Within r²SCAN+U, Cu3WO6 (Pa-3) is found to have an energy lowering from the most stable collinear to a non-collinear spin structure of 0.0 meV per magnetic atom, an energy lowering due to spin noncollinearity with the structure frozen of 0.0 meV per magnetic atom, a stabilisation energy of non-coplanar magnetic order with respect to the lowest-energy planar or collinear order of 0.0 meV per magnetic atom, a stabilization energy of the most stable spin configuration found, collinear or not, relative to the trial's own configuration of 0.0 meV per magnetic atom, a net magnetisation per magnetic atom with non-collinear spins allowed of 0.00 μB and a μ₀M (noncollinearity allowed) of 0.00 T.
WNF (P3) (without spin polarization) was studied in r2SCAN, where its theoretical E_g equals 0.00 eV.
Within r²SCAN+rVV10, Ag2CuP (Cmmm) is found to have a V/N of 17.0 Å³ per atom.
HfGdLiO4 (I-4m2) was studied in r2SCAN, where its total magnetic moment per atom equals 0.00 Bohr magnetons per atom.
ZnSr2O3 (Pnma) was studied in r2SCAN, where its heat of formation equals -2.53 eV atom⁻¹.
Within r²SCAN+rVV10, a FeCsSe2(010) slab (C2/c) is found to have a specific surface energy of 0.19 J/m^2.
Within r2SCAN, the (112) surface of Ge (I41/a) is found to have a workfunction of 4.75 eV. As measured, Ge (Fd-3m) has a work function of 4.4 eV (300 K, undoped).
Within r2SCAN, AgGaSiO5 (P1) is found to have a maximum magnetic moment on an individual atom of 0.58 μB and a net magnetization of 0.00 T.
aluminium nitride (AlN) (R-3m) was studied in r2SCAN, where its theoretical E_g^dir equals 0.28 eV. When AlN (F-43m) is measured, the smallest direct gap is 5.93 eV (film, spectroscopic ellipsometry).
Within r²SCAN+U, Co2LaF7 (Cm) is found to have a ρ of 5.28 g/cm3 and an energy above the convex hull of competing phases of 133 meV/atom.
ordered In0.5Al0.5As (Pna2_1) was studied in r²SCAN+rVV10, where its total magnetic moment per atom equals 0.00 Bohr magnetons per atom.
Within r2SCAN, ZnBa2O3 (Cmcm) (without spin polarization) is found to have a heat of formation of -2.40 eV atom⁻¹.
WHfNa3O5 (C2/m) was studied in r²SCAN+U, where its maximum magnetic moment on an individual atom equals 1.45 μB, its net magnetization equals 0.00 T and its E(lowest non-FM order) − E(FM) equals -137 meV per magnetic atom.
Within r²SCANh, MoFeCsO5 (Pnma) is found to have a maximum magnetic moment on an individual atom of 3.63 μB, a net magnetization of 0.00 T and an E(lowest non-FM order) − E(FM) of -271 meV per magnetic atom.
Within r2SCAN, PdHf2O5 (P-1) is found to have a V/N of 11.9 Å³ per atom.
Within PBEsol, W2B (I4/mcm) is found to have a bulk modulus of 350 GPa.
In6Ba6Li6NHOF36 (P1) was studied in r2SCAN, where its heat of formation equals -3.12 eV atom⁻¹.
Within HSE06, beta-vanadia is found to have a theoretical E_g^dir of 3.21 eV. Experiment gives V2O5 (Pmmn) a smallest direct gap of 2.3 eV (powder, diffuse reflectance).
Within r2SCAN, GaBa2O3 (P1) is found to have a V/N of 20.0 Å³ per atom.
Zr4Ca3As3 (I4/mmm) was studied in r2SCAN, where its total magnetic moment per atom equals 0.00 Bohr magnetons per atom.
Within r2SCAN, CuBa4O4 (Cm) is found to have a total magnetic moment per atom of 0.00 Bohr magnetons per atom.
Within r²SCAN+rVV10, FeInIrS5 (P2/m) is found to have a heat of formation of -0.55 eV atom⁻¹.
Within r2SCAN, a Mn4CsAsS3(010) slab (Cmcm) is found to have a specific surface energy of 0.16 J/m^2.
Within r2SCAN, Cu2La5As (P2_1/c) (without spin polarization) is found to have a V/N of 28.4 Å³ per atom.